First-principles data

| compound | symmetry | case | functional | remark | V/N [Å³/atom] | lab value |
|---|---|---|---|---|---|---|
| SrCa₃Sb₈ | Cm | - | GGA-PBEsol | - | 28.0 | - |
| CoGe | Pnma | - | PET-OMAD-S (machine-learned potential) | - | 12.7 | - |
| VIr3 | Pm-3m | - | GGA-PBEsol | - | 13.7 | volume = 13.85 Å³/atom (diffraction) |
| B1 ScN | - | - | LDA | - | 10.9 | volume = 10.94 Å³/atom (diffraction) |
| Hf₂TaWS₄Se₄ | C2/m | - | r²SCAN+D3(BJ) | - | 21.6 | - |
| Mg₅S₄Te | I4̄m2 | +2.25% (001) biaxial strain | LDA | - | 24.2 | - |
| HfCuGe | P6₃/mmc | - | HSE06 | - | 16.0 | - |
| Ni₃In₂Ge | P6/mmm | -1.6% (112̄0) biaxial strain | GGA-PBEsol | - | 15.6 | - |
| ZnTe | P6₃/mmc | - | r²SCAN | - | 23.7 | ZnTe (F-43m): volume = 28.22 Å³/atom (diffraction) |
| CaLa₃ | P6̄m2 | - | r²SCAN-L | - | 39.0 | - |
| Hf₃ZrGa₂C₂ | P3m1 | - | r²SCAN | - | 16.4 | - |
| TeSe₂ | C2/m | +1% uniaxial strain parallel to [001] | optB86b-vdW | doubtful: it relaxed to a cell whose proportions differ from the given one's by over 8% | 26.9 | - |